Calculated properties

With r2SCAN, we obtain for a neutral Cs interstitial in CsOs2O6 (space group Fd-3m) (36-atom cell) (remark: doubtful: the average over energy may be far from the value at the Fermi level itself, and can even change the other way) a near-Fermi-level density of states (DOS, window half-width ≈ 0.4 eV) of 0.524 states/eV per atom.
With PBE+D3(BJ), we obtain for C2CuN2S2 (space group P-1, no. 2) a near-Fermi-level density of states (DOS, window half-width ≈ 0.4 eV) of 0.277 states/eV per atom.
With LAK, we obtain for the Hf_Co[0] defect (6-fold site) in Co7Ge6Hf4 (space group Im-3m, no. 229) (34-atom simulation cell, with respect to the elemental phases) (remark: doubtful: it includes the strain energy of another functional's geometry) a defect formation energy of 2.00 eV.
Calculations on perovskite BaS3Zr (space group Pnma, no. 62) with PBE yield an a of 7.158 angstrom, a length of lattice vector b of 10.04 angstrom, a cell parameter along the c axis of 7.040 angstrom, a theoretical density of 4.264 g/cm³, a mean nearest-neighbor separation of 2.677 angstrom and a minimum distance between any two atoms of 2.549 angstrom. In the lab, it shows a = 7.064, b = 9.984, c = 7.022 Å (powder X-ray diffraction, on the paper's own axes).
Calculations on a 2D form of B4N3P with LDA yield an electron affinity of 2.76 eV.
Calculations on the (0 1 0) facet of ordered In0.5Ga0.5P0.5As0.5 (space group Cm, no. 8) (4.1 Å thick film) with HSE06@PBE yield a computed band-gap energy of 2.60 eV.
Calculations on ordered Sn0.25Si0.75O2 (space group P2, no. 3) with PBE+D3 yield an E_f of -2.33 eV per atom.
With non-SCC DFTB+LJ (tight binding), we obtain for a 2D form of 3R-MoS2 (1L) a harmonic average of the effective mass of holes over crystal directions of 0.906 m_0.
With rev-vdW-DF2, we obtain for the (010) surface of W2GeSi3 (space group Amm2) (6.9 Å film) (remark: doubtful) a near-Fermi-level density of states (DOS, window half-width ≈ 0.2 eV) of 0.644 states/eV per atom.
With PBE, we obtain for the Cu_Cd defect in CdN2Si (space group R3m, no. 160) (1 of 7 replaced) a substitutional energy of -0.21 eV.
Calculations on the (0001) facet of Bi2CaMg2 (space group P-3m1, no. 164) (7.6 Å thick film) with HSE06@PBE yield a computed band-gap energy of 1.31 eV.
With EAM (force field), we obtain for FeCoNi (space group Imm2) a bulk modulus B_0 of 155 GPa. As measured, FeCoNi (alloy, Fm-3m) has a bulk modulus of 177 GPa (from single-crystal sound velocities).
With PBE, we obtain for a (110) film of YCu (about 7 Å thick, with Zn for the outermost Y) a mean nearest-neighbor separation of 2.706 angstrom, a height difference Δz between the highest and lowest atoms of 4.402 angstrom and a d_NN between a substituted site and the rest of the film of 2.606 angstrom.
With PET-OMAD-S (machine-learned potential), we obtain for the (100) surface of In3Al2P5 (space group I-4m2) (4.0 Å film) a specific surface energy of 0.68 J/m^2.
With PBEsol, we obtain for the V_Pd[0] defect (site 1 of 2) in CuPd3 (space group I4/mmm, no. 139) (32-atom cell, Pd-rich growth conditions) a defect formation energy of 1.45 eV.
Calculations on the (100) surface of CoFe (space group Cmmm) (8.3 Å film) with PBEsol yield a near-Fermi-level density of states (DOS, window half-width ≈ 0.2 eV) of 1.036 states/eV per atom, a near-E_F spin polarization of -70.31 % and a maximum spin magnetic moment on a single atom of 2.861 Bohr magnetons.
Calculations on Cl substituting for Se in a sheet of MoSSe (25% Cl) with r2SCAN (remark: doubtful) yield a workfunction of 4.16 eV.
With LDA, we obtain for a 2D form of ordered W0.5Mo0.5Te2 (space group Pmmn, no. 59) (2 ML) an IP of 5.01 eV.
Calculations on Al4AsO16P3 (space group I-4, no. 82) with PBEsol yield an electron band mass of 0.89 m_0.
Calculations on the (100) surface of HfSnO4 (space group Cmmm) (13.4 Å film) with PBEsol (remark: doubtful: it includes the strain energy of another functional's geometry) yield a specific surface energy of 1.04 J/m^2.
Calculations on the V_Ga[0] defect in ordered In0.5Ga0.5P (space group P3m1, no. 156) (36-atom simulation cell) with LDA (remark: doubtful) yield a total spin magnetic moment of the cell of 0.003 Bohr magnetons and a maximum spin magnetic moment on a single atom of 0.001 Bohr magnetons.
Calculations on GaSe2Tl (space group I4/mcm, no. 140) with RPBE yield an electron band mass of 0.35 m_0.
With PET-OMat-S (machine-learned potential), we obtain for the (001) surface of MnP-type NiSi (space group Pnma) (11.3 Å film) a specific surface energy of 1.81 J/m^2.
With PBEsol, we obtain for La2BiGaBr3 (space group P4/mmm) an average volume per atom of 32.4 Å³ per atom.
Calculations on Al4HfZrC5 (space group R3m) with PBEsol yield a near-Fermi-level density of states (DOS, window half-width ≈ 0.4 eV) of 0.167 states/eV per atom.
Calculations on ordered Sn0.5Ge0.5 (space group F-43m, no. 216) with r2SCAN yield a computed band-gap energy of 0.00 eV.
With r²SCAN+D3(BJ), we obtain for ordered GaSb0.75As0.25 (space group P-43m, no. 215) (remark: doubtful: it includes the strain energy of another functional's geometry) a ΔE_mix vs. F-43m GaAs and F-43m GaSb of 23.89 meV atom⁻¹.
Calculations on AgAlF5K (space group Pmmm, no. 47) with PBEsol yield an E_f of -2.72 eV per atom.
Calculations on ordered InSe0.5S0.5 (space group P21/m, no. 11) with PBE+D3(BJ) yield an E_f of -0.55 eV per atom.
With PBEsol, we obtain for a (111) slab of Cl6Rb2Sb (thickness ≈ 12 Å, K substituted for the outermost Rb) a near-Fermi-level density of states (DOS, window half-width ≈ 0.2 eV) of 0.373 states/eV per atom.
Calculations on the (100) surface of CuSe2 (space group Pnnm) (12.7 Å film) with r2SCAN yield a near-Fermi-level density of states (DOS, window half-width ≈ 0.2 eV) of 0.507 states/eV per atom.
With PET-OMat-S (machine-learned potential), we obtain for N6Ti5Zr (space group C2/m, no. 12) a Hill-averaged shear modulus G_H of 146.7 GPa and an E_VRH of 369.8 GPa.